Simulation summary

[TM] niobium ruthenium silicide NbRu3Si4 (No. 146) (remark: doubtful: it includes the strain energy of another functional's geometry): heat of formation = -0.68 eV/atom
[PBEsol+DMFT] La-Mn-Co compound LaMnCo2 (No. 166): largest persistent d-electron local moment in the paramagnet = 3.312 Bohr magnetons, largest unscreened (instantaneous) d-shell local moment = 3.525 Bohr magnetons
[PBEsol] Sr2AlO4 (I4/mmm) (remark: doubtful: the average over energy may be far from the value at the Fermi level itself, and can even change the other way): mean density of states in a window of roughly ±0.2 eV centred on EF = 1.043 states/eV per atom
[PBEsol] InGaTe2 (I4/mcm): a-axis length = 8.264 Å, lattice constant c = 6.678 Å, mass per unit volume = 6.405 g/cm³, average nearest-neighbour interatomic distance = 2.826 Å, minimum distance from Ga to its nearest neighbors = 2.655 Å, first-shell Ga bond distance (max.) = 2.655 Å
[PBEsol] ordered Rb0.5K0.5BrF (No. 63): bulk modulus B = 22 GPa
[PBEsol] lutetium scandium gallium nitride LuSc2Ga2N5 (No. 166) (remark: without LO-TO splitting): highest optical phonon frequency at Γ = 642 cm^-1
[HSE06] ordered Mg0.5Cd0.5S (No. 156): calculated bandgap energy = 2.87 eV
[r2SCAN] Zr-Au compound Zr2Au (No. 12): a-axis length = 11.85 Å, cell parameter along the b axis = 3.272 Å, lattice constant c = 6.724 Å, mass per unit volume = 9.985 g/cm³, average nearest-neighbour interatomic distance = 2.913 Å, lattice angle β of the conventional cell = 104.6 °
[r2SCAN] ordered Mg0.5Hg0.5S (No. 166), +1% (0001) biaxial strain, out-of-plane dimension fixed: static εr = 8.2
[vdW-DF-C09] KLaPo2 (No. 194): polycrystalline shear modulus in the Voigt-Reuss-Hill approximation = 14.83 GPa, Young's modulus (Voigt–Reuss–Hill average) = 37.48 GPa, elastic constant C11 = 46.12 GPa, elastic constant C12 = 18.47 GPa, elastic constant C13 = 17.28 GPa
[PBEsol] ordered Mg0.5Cd0.5GeP1.5As0.5 (No. 1): mh* (harmonic average over directions) = 0.204 m₀, polycrystalline shear modulus in the Voigt-Reuss-Hill approximation = 31.64 GPa, Young's modulus (Voigt–Reuss–Hill average) = 82.11 GPa, maximum zone-centre phonon frequency ω_max of the modelled cell = 374.8 cm^-1, enthalpy of mixing ΔH_mix from the C2 end members Cd2Ge2P3As and Mg2Ge2P3As = -1.546 meV per atom, Poisson's ratio (Voigt–Reuss–Hill average) = 0.298
[PBEsol] Mn-Co-Ga compound Mn2CoGa (No. 216), +2.4% (111) biaxial strain, out-of-plane dimension fixed (remark: doubtful): mean density of states in a window of roughly ±0.2 eV centred on EF = 0.326 states/eV per atom, Fermi velocity averaged over the Fermi surface = 1.685 10⁵ m/s, spin polarization P close to the Fermi level = 78.33 %, highest spin moment of any atom = 2.752 Bohr magnetons, energy relative to the unstrained structure = 17.85 meV per atom, mean biaxial stress (tension positive) = 9.805 GPa
[r2SCAN] BaSr4N2S2 (C2/m) (remark: doubtful: two programs disagree under PBEsol): lattice constant c = 8.202 Å, mean interatomic distance between barium and its 3 nearest neighbouring atoms = 3.000 Å
[GAM] HfRuNiSi2 (I-4m2): cell volume per atom = 13.8 Å^3/atom
[N12] strontium silver selenide SrAg2Se2 (No. 164): heat of formation = -0.76 eV/atom
[PET-OMat-S (machine-learned potential)] terbium copper phosphide TbCuP2 (No. 119): lowest q = 0 optical phonon frequency ν_opt (minus sign if imaginary) = 70.50 cm^-1
[PET-OMat-S+D3(BJ) (machine-learned potential)] lithium tantalum selenide LiTaSe2 (No. 187): heat of formation = -0.97 eV/atom
[HSE06] ordered NaInS1.5Se0.5 (No. 5): calculated smallest direct gap = 2.889 eV [experiment: NaInS1.5Se0.5 (alloy, R-3m): band gap 2.89 eV (optical reflectance)]
[PBEsol] Ir-Cu-Al compound IrCuAl3 (No. 107): lowest q = 0 optical phonon frequency ν_opt (minus sign if imaginary) = 85.32 cm^-1
[PBEsol] strontium scandium oxide Sr2Sc2O5 (No. 12): conduction-band effective mass = 0.78 m₀
[HSE06] strontium ruthenium oxide SrRu2O6 (No. 162), sheared by +0.75% between the [1-100] and [0001] axes: energy relative to the unstrained structure = 0.066 meV per atom, shearing stress (τ) = 0.141 GPa
[PBEsol] Ga4PN3 (No. 186): maximum zone-centre phonon frequency ω_max of the modelled cell = 614.5 cm^-1, enthalpy of mixing ΔH_mix from the P63mc end members GaN and GaP = 149.4 meV per atom
[GFN1-xTB (tight binding)] In3AlNP3 (No. 8), sheared by +1.8% between the [001] and [010] axes: energy relative to the unstrained structure = 0.568 meV per atom, shearing stress (τ) = 0.460 GPa
[r2SCAN] SrCaSbI (No. 160): mh* (harmonic average over directions) = 0.562 m₀
[SevenNet-l3i5 (machine-learned potential)] Fe-Pd compound Fe7Pd (No. 166): lowest q = 0 optical phonon frequency ν_opt (minus sign if imaginary) = 101.0 cm^-1
[GFN1-xTB (tight binding)] Nb2S (P4/nmm), +1% uniaxial strain along [110] (remark: doubtful: it relaxed to a cell whose proportions differ from the given one's by over 8%): cell volume per atom = 17.0 Å^3/atom
[r2SCAN] Si3As4 (No. 176): cell volume per atom = 24.8 Å^3/atom
[HSE06] Ti-Ta-Mo compound Ti2TaMo3 (No. 99): calculated bandgap energy = 0.00 eV
[TM] strontium ruthenium phosphide SrRuP (No. 129), -2.4% (001) biaxial strain: mean density of states in a window of roughly ±0.2 eV centred on EF = 0.546 states/eV per atom, mean biaxial stress (tension positive) = -4.355 GPa
[PBEsol] Mn2InSbO6 (No. 146) (remark: not the ground state): mean density of states in a window of roughly ±0.2 eV centred on EF = 0.265 states/eV per atom, spin polarization P close to the Fermi level = 90.99 %, highest spin moment of any atom = 4.181 Bohr magnetons [experiment: Mn2InSbO6 (alloy, R3): ordered moment 3.2 μB (for Mn, 2 K, neutron powder diffraction)]
[r2SCAN+SOC] Ti2GeC (No. 160): cell volume per atom = 13.3 Å^3/atom
[vdW-DF-cx] Hf2TaS2Se4 (P3m1): mean density of states in a window of roughly ±0.2 eV centred on EF = 0.298 states/eV per atom